With vdW-DF-C09, we obtain for NiCl2 (R-3m) (on the lattice of NiBr2) a largest on-site spin moment of 1.453 Bohr magnetons. Measurements on unstrained NiCl2 (CdCl2 type, R-3m) find an ordered moment of 2.11 μB (for Ni).
Calculations on Cr3VF12 (I4/mmm) with PBE+U yield a largest on-site spin moment of 2.880 Bohr magnetons.
Calculations on MnK6Se4 (P63mc) (FM spin arrangement) with DFT-LDA yield a largest on-site spin moment of 4.022 Bohr magnetons.
With GGA-PBEsol, we obtain for VNbHf2O8 (Cmm2) (-1% [100] uniaxial strain) a largest on-site spin moment of 1.673 Bohr magnetons, a strain energy per atom of 1.713 meV atom⁻¹ and an applied uniaxial stress (σ > 0 for tension) of -4.344 GPa.
Calculations on BaCoV3O8 (R-3m) with PBE+U yield a largest on-site spin moment of 2.680 Bohr magnetons.
Calculations on FePS3 (C2/m) (-1.2% biaxial strain in the (001) plane) with rev-vdW-DF2 (remark: not the ground state) yield a largest on-site spin moment of 3.081 Bohr magnetons, a strain energy per atom of 2.874 meV atom⁻¹ and a mean in-plane stress σ∥ (positive = tensile) of -1.935 GPa. When unstrained FePS3 (monoclinic layered, C2/m) is measured, the ordered moment is 4.52 μB (single crystal, for Fe, 2 K, single-crystal neutron diffraction).
With PBE+U, we obtain for Pt7Gd2SiP3 (I-4m2) a largest on-site spin moment of 6.890 Bohr magnetons.
Calculations on Sr2FeTeO6 (Fm-3m) with WC yield a largest on-site spin moment of 3.479 Bohr magnetons.
Calculations on NaSr3VO6 (R-3c) with r²SCAN yield a largest on-site spin moment of 0.000 Bohr magnetons.
Calculations on 2H-MnBaO3 (P63/mmc) (+1.5% biaxial strain in (0001), no Poisson relaxation) with GGA-PBEsol yield a largest on-site spin moment of 2.682 Bohr magnetons, a strain energy per atom of 3.701 meV atom⁻¹ and a mean in-plane stress σ∥ (positive = tensile) of 3.082 GPa. As measured, unstrained MnBaO3 (P63/mmc) has an ordered moment of 1.31 μB (for Mn, 1.7 K, neutron powder diffraction).
Calculations on β-HCrO2 (Pmn21) with r2SCAN+rVV10 (remark: not the ground state) yield a largest on-site spin moment of 2.920 Bohr magnetons.
Calculations on cubic perovskite SrCoO3 (Pm-3m) (-0.8% biaxial strain in the (001) plane) with HSE yield a largest on-site spin moment of 2.046 Bohr magnetons. In experiments on SrCoO3 (cubic perovskite, Pm-3m), the ordered moment is 2.5 μB (single crystal, for Co, high-pressure synthesis).
Calculations on CdMnTe2 (Cmmm) (+1% biaxial strain in the (100) plane) with GGA-PBEsol yield a largest on-site spin moment of 4.425 Bohr magnetons.
Calculations on olivine FePO4 with rSCAN (remark: not the ground state) yield a largest on-site spin moment of 4.181 Bohr magnetons. Experiment gives it an ordered moment of 4.15 μB (for Fe, at 2 K, by neutron diffraction, on a powder).
Calculations on CoSO4 (Cmcm) (at 4.5 GPa) with r²SCAN yield a largest on-site spin moment of 2.566 Bohr magnetons. When CoSO4 (α, Cmcm) at ambient pressure is measured, the ordered moment is 3.3 μB (for Co, 4.2 K).
With r²SCAN, we obtain for MnCsAs (P4/nmm) a largest on-site spin moment of 3.801 Bohr magnetons.
Calculations on CrTeO3F (P21/c) with PBE+U yield a largest on-site spin moment of 2.930 Bohr magnetons.
With GGA-PBE, we obtain for Ta2NbCo8Al (P3m1) a largest on-site spin moment of 0.630 Bohr magnetons.
Calculations on Mn3Co4Ge4 (Immm) with GGA-PBE yield a largest on-site spin moment of 3.580 Bohr magnetons.
Calculations on double perovskite RuLa2LiO6 (+1.5% biaxial strain in (100), no Poisson relaxation) with GGA-PBE (remark: not the ground state) yield a largest on-site spin moment of 1.918 Bohr magnetons, a strain energy per atom of 3.393 meV atom⁻¹ and a mean in-plane stress σ∥ (positive = tensile) of 3.202 GPa. Experiment gives unstrained RuLa2LiO6 (P21/c) an ordered moment of 2.2 μB (for Ru, give or take 0.2, by neutron diffraction).
Calculations on MoW3Ni4O16 (C2) with r²SCAN yield a largest on-site spin moment of 1.680 Bohr magnetons.
With PBEsol+U, we obtain for InFeO3 (R32) a largest on-site spin moment of 4.237 Bohr magnetons.
Calculations on Co2LaGeSi (P4/nmm) with GGA-PBE yield a largest on-site spin moment of 0.380 Bohr magnetons.
Calculations on VTi2HfO8 (Pmmm) (+1.8% [010]/[001] shear strain) with r²SCAN yield a largest on-site spin moment of 0.870 Bohr magnetons.